Computed values

β-germanium nitride (space group P63/m), biaxial ε∥ = +0.5%, (0001) plane; PBEsol; a-axis lattice constant 8.134 Å; c-axis lattice parameter 3.091 Å; D_calc 5.137 g/cc; ⟨dNN⟩ 1.850 Å; min. N–1NN distance 1.850 Å; longest N bond length in the first coordination shell 1.865 Å [experiment: unstrained Ge3N4 (P63/m): a = 8.038, c = 3.074 Å (powder); unstrained Ge3N4 (hexagonal): density = 5.25 g/cm³ (powder, 298 K)]
Mg4AuBi2Sb3 (space group Pm); PBE; a-axis lattice constant 7.430 Å; b lattice parameter 4.770 Å; c-axis lattice parameter 8.742 Å; D_calc 5.788 g/cc; ⟨dNN⟩ 2.828 Å; conventional-cell β 93.91 °
Sr3GaNbO7 (space group I4mm), +2% biaxial strain in the (001) plane; PBEsol; a-axis lattice constant 4.002 Å; c-axis lattice parameter 20.49 Å; D_calc 5.438 g/cc; ⟨dNN⟩ 2.092 Å; min. Ga–1NN distance 1.931 Å; longest Ga bond length in the first coordination shell 2.010 Å
niobium tetrachloride (NbCl4) (space group C2/m), P = 1 GPa; PBE+D3(BJ); a-axis lattice constant 11.45 Å; b lattice parameter 6.756 Å; c-axis lattice parameter 8.048 Å; D_calc 3.371 g/cc; ⟨dNN⟩ 2.371 Å; min. Cl–1NN distance 2.304 Å [experiment: NbCl4 (C2/m): b = 6.823 Å (X-ray diffraction, on the paper's own axes); NbCl4 (monoclinic, C2/m) at ambient pressure: density = 3.2 g/cm³ (298 K)]